Calculated properties

Calculations on monoclinic NbSe₂Cl₂ (space group C2/m) with r²SCAN+D3(BJ) (remark: without LO-TO splitting) yield a highest zone-center phonon frequency of 354 cm⁻¹. Calculations on trigonal CsPdO₆Br (space group P312) with PBEsol (remark: without LO-TO splitting) yield a highest zone-center phonon frequency of 647 cm⁻¹. When CBrN (Pmmn) at ambient pressure is measured, the highest zone-centre phonon is 2190 cm⁻¹ (polycrystal, 78 K, Raman). With LDA, we obtain for CBrN (space group Pmmn) (at 6 GPa) (remark: without LO-TO splitting) a highest zone-center phonon frequency of 2208 cm⁻¹. With SevenNet-l3i5 (machine-learned potential), we obtain for rhombohedral Mg₂Zn₃Se₄Te (space group R3m) (-3.6% [11̄00] uniaxial strain, lateral dimensions fixed) (remark: without LO-TO splitting) a highest zone-center phonon frequency of 312 cm⁻¹. Calculations on TlTeS (space group P1) (+2.25% biaxial strain in the (001) plane) with r2SCAN (remark: without LO-TO splitting) yield a highest zone-center phonon frequency of 333 cm⁻¹. With r2SCAN, we obtain for MgSrF2 (space group R-3m) (remark: without LO-TO splitting) a highest zone-center phonon frequency of 311 cm⁻¹. Calculations on cubic Pt₃Al with PBEsol (remark: without LO-TO splitting) yield a highest zone-center phonon frequency of 222 cm⁻¹. With HSE06, we obtain for monoclinic InAl₃N₃As (space group Pm) (external pressure of 4 GPa) (remark: without LO-TO splitting) a highest zone-center phonon frequency of 746 cm⁻¹. Calculations on tetragonal K₅AuO₂Se (space group P4/mmm) with MACE-MPA-0+D3(BJ) (machine-learned potential) (remark: without LO-TO splitting) yield a highest zone-center phonon frequency of 587 cm⁻¹. Calculations on tetragonal Cs₂Cd₂F₄BrCl (space group I4mm) with r2SCAN (remark: without LO-TO splitting) yield a highest zone-center phonon frequency of 416 cm⁻¹. Calculations on RbAgTiF6 (space group P312) with BEEF-vdW (remark: without LO-TO splitting) yield a highest zone-center phonon frequency of 553 cm⁻¹. Calculations on cubic NiAlP (space group F4̄3m) with PBEsol (remark: without LO-TO splitting) yield a highest zone-center phonon frequency of 321 cm⁻¹. With HSE06, we obtain for hexagonal Y₂Cu₂Te (space group P6̄m2) (remark: without LO-TO splitting) a highest zone-center phonon frequency of 225 cm⁻¹. Calculations on rhombohedral CaAgSeI (space group R3̄m) (fixed CaAgTeI cell) with rVV10 (remark: without LO-TO splitting) yield a highest zone-center phonon frequency of 203 cm⁻¹. Calculations on orthorhombic PdNi₂AgSn₂ (space group Cmmm) (+2.4% biaxial strain parallel to (100)) with PBEsol (remark: without LO-TO splitting) yield a highest zone-center phonon frequency of 235 cm⁻¹. Calculations on rhombohedral Ga₅P₃Sb₂ (space group R3m) (uniaxial [112̄0] strain of -0.8%) with PBEsol (remark: without LO-TO splitting) yield a highest zone-center phonon frequency of 356 cm⁻¹. Calculations on TaSn3S5Se3 (space group Pm) with r²SCAN+rVV10 (remark: without LO-TO splitting) yield a highest zone-center phonon frequency of 336 cm⁻¹. Calculations on RbSiH2 (space group C2) (+1% biaxial strain in the (100) plane) with r2SCAN (remark: without LO-TO splitting) yield a highest zone-center phonon frequency of 1937 cm⁻¹. With PET-OMat-S (machine-learned potential), we obtain for cubic ScNbFe₄ (space group F4̄3m) (remark: without LO-TO splitting) a highest zone-center phonon frequency of 347 cm⁻¹. When ScN (Fm-3m) is measured, the highest zone-centre phonon is 340.7 cm⁻¹ (film, spectroscopic ellipsometry). With LDA, we obtain for rock-salt ScN (remark: without LO-TO splitting) a highest zone-center phonon frequency of 317 cm⁻¹. Calculations on monoclinic Ag₂HgGeSe₃Te (space group Cm) (external pressure of 4 GPa) with r2SCAN (remark: without LO-TO splitting) yield a highest zone-center phonon frequency of 296 cm⁻¹. With r2SCAN, we obtain for FeB-type HfSi (+1.5% biaxial strain parallel to (100)) (remark: without LO-TO splitting) a highest zone-center phonon frequency of 391 cm⁻¹. Calculations on monoclinic Rb₂SnF₂Cl₄ (space group C2/m) with PET-MAD-S 1.6 (machine-learned potential) (remark: without LO-TO splitting) yield a highest zone-center phonon frequency of 526 cm⁻¹. With SevenNet-0 (machine-learned potential), we obtain for cubic MgHfIrZn (space group F4̄3m) (fixed MgTiIrZn cell) (remark: without LO-TO splitting) a highest zone-center phonon frequency of 281 cm⁻¹. With rigid-ion Morse (force field), we obtain for monoclinic Ca₂Ti₂SnSiO₁₀ (space group C2) (+0.75% biaxial strain parallel to (010)) (remark: without LO-TO splitting) a highest zone-center phonon frequency of 935 cm⁻¹. Calculations on tetragonal Cs₂TeO₄ (space group I4̄2m) (fixed Rb₂TeO₄ cell) with LDA (remark: without LO-TO splitting) yield a highest zone-center phonon frequency of 808 cm⁻¹. With HSE06, we obtain for SrFe2SiP (space group I4mm) (remark: without LO-TO splitting) a highest zone-center phonon frequency of 448 cm⁻¹. Calculations on monoclinic MgSnO₃ (space group C2/m) with PBEsol (remark: without LO-TO splitting) yield a highest zone-center phonon frequency of 679 cm⁻¹. With r²SCAN+D3(BJ), we obtain for trigonal HfSn₃S₃Se₅ (space group P3m1) (uniaxial [112̄0] strain of +1.5%) (remark: without LO-TO splitting) a highest zone-center phonon frequency of 325 cm⁻¹. With PBEsol, we obtain for tetragonal Ag₈Al (space group I4/mmm) (remark: without LO-TO splitting) a highest zone-center phonon frequency of 202 cm⁻¹. With PBEsol, we obtain for ZnO2 (space group Pa-3) (-4.5% biaxial strain in the (001) plane) (remark: without LO-TO splitting) a highest zone-center phonon frequency of 894 cm⁻¹. With PET-OMat-S (machine-learned potential), we obtain for orthorhombic Y₂RuPtZn (space group Imm2) (remark: without LO-TO splitting) a highest zone-center phonon frequency of 218 cm⁻¹.